{"compound": "K₄PbI₆", "space_group": "Pbam", "method": "MACE-MPA-0 (machine-learned potential)", "Hill-averaged shear modulus GH [GPa]": 2.49, "Hill-averaged Young's modulus [GPa]": 6.82, "νH": 0.371, "polycrystalline P-wave velocity [km s⁻¹]": 1.785, "polycrystalline transverse sound velocity [km s⁻¹]": 0.808, "ΘD (elastic) [K]": 76.50}
{"compound": "CdHgO₂", "space_group": "P4/mmm", "system": "+2.25% uniaxial deformation along [100]", "method": "PBE", "volume per atom [Å3/atom]": 14.3, "experimental value": "unstrained CdHgO2 (C2/m): volume = 15.04 Å³/atom (diffraction)"}
{"compound": "GeSiC₂", "space_group": "P4̄m2", "method": "GLLB-SC", "hole eff. mass (directional harmonic avg.) [mₑ]": 0.417}
{"compound": "Cu3Au-type PtCu₃", "system": "under 5 GPa pressure", "method": "MEAM (force field)", "volume per atom [Å3/atom]": 12.4}
{"compound": "ZrSe2", "space_group": "P-3m1", "method": "PBE+D3(BJ)", "lowest optical phonon frequency at Γ (imaginary shown as negative) [1/cm]": 111.9}
{"compound": "LaYRh₆Al₄", "space_group": "P6/mmm", "method": "PET-OMat-S (machine-learned potential)", "incompressibility [GPa]": 136}
{"compound": "Ti2WCoSi4", "space_group": "Pm", "method": "PBEsol", "density of states within about 0.2 eV of the Fermi energy [states/eV per atom]": 0.530}
{"compound": "L12-ordered Au₃Cu", "method": "PBE", "lowest optical phonon frequency at Γ (imaginary shown as negative) [1/cm]": 77.96}
{"compound": "NaAuF4", "space_group": "I4/mcm", "method": "PBE", "ΔEf [eV/atom]": -1.72}
{"compound": "Ba₂ZrTiO₆", "space_group": "Amm2", "method": "B3LYP", "calculated VBM–CBM gap [eV]": 4.60, "experimental value": "Ba2ZrTiO6 (alloy, Pm-3m): band gap = 3.3 eV (diffuse reflectance)"}
{"compound": "TlSe-type InGaSe₂", "space_group": "I4/mcm", "system": "(110)-plane biaxial strain: +1.5%", "method": "PET-OMat-S (machine-learned potential)", "volume per atom [Å3/atom]": 27.3}
{"compound": "PbCdSSe", "space_group": "P3m1", "method": "GLLB-SC", "hole eff. mass (directional harmonic avg.) [mₑ]": 0.388}
{"compound": "silica (SiO₂)", "space_group": "Ima2", "system": "(001)-plane biaxial strain: -1.6%", "method": "non-SCC DFTB (tight binding)", "E_strain [meV atom⁻¹]": 3.537, "mean in-plane normal stress in the tension-positive convention [GPa]": -2.112}
{"compound": "TiPtSe₄", "system": "nanosheet, at the lattice parameters of SnPtSe₄", "method": "HSE03", "VBM depth below vacuum [eV]": 6.08}
{"compound": "GeSi₃O₈", "space_group": "C2/m", "method": "PBE0", "calculated Eg^dir [eV]": 6.733}
{"compound": "Ga₇As₆Sb", "space_group": "I4̄m2", "method": "GFN1-xTB (tight binding)", "volume per atom [Å3/atom]": 24.8}